Computed values

Compound; Symmetry; Case; Method; Remark; Highest zone-center phonon frequency [cm⁻¹]; experiment
orthorhombic silicon diselenide; -; -; LDA; "doubtful: it relaxed to a cell whose proportions differ from the given one's by over 8%; without LO-TO splitting"; 506; highest zone-centre phonon = 515 cm⁻¹ (bulk chain structure of edge-sharing tetrahedra, Raman)
ZrSi₅Ge₆; #156; -; PET-OMat-S (machine-learned potential); without LO-TO splitting; 388; -
magnesium tin nitride; #156; -; r²SCAN+D3(BJ); without LO-TO splitting; 673; -
2H-CuInO2; P63/mmc; +3% uniaxial strain along [0001]; PBEsol; without LO-TO splitting; 666; unstrained CuInO2 (3-layer polytype, R-3m): highest zone-centre phonon = 678 cm⁻¹ (powder, Raman)
SnSi3; P-4m2; +2% biaxial strain in the (110) plane; PBE; without LO-TO splitting; 431; -
SnSi₃C₂Ge₂; #156; -; GFN1-xTB (tight binding); without LO-TO splitting; 778; -
CdHgTe₂; #156; -; LDA; without LO-TO splitting; 152; -
CrMn5GaGe; Amm2; -; MACE-MPA-0 (machine-learned potential); "doubtful: it relaxed to a cell whose proportions differ from the given one's by over 8%; without LO-TO splitting"; 262; -